Computed values

## tetragonal PbTiO3 in P4mm, +1.5% uniaxial strain along [001]
PBE results
remark: doubtful: it relaxed to a cell whose proportions differ from the given one's by over 8%
volume: 14.2 Å³/atom
experimental value: unstrained PbTiO3 (P4mm): volume 12.63 Å³/atom (diffraction)

## Na2CdCrF7 in Ima2
PBE+U results
largest spin moment on one atom: 2.920 μB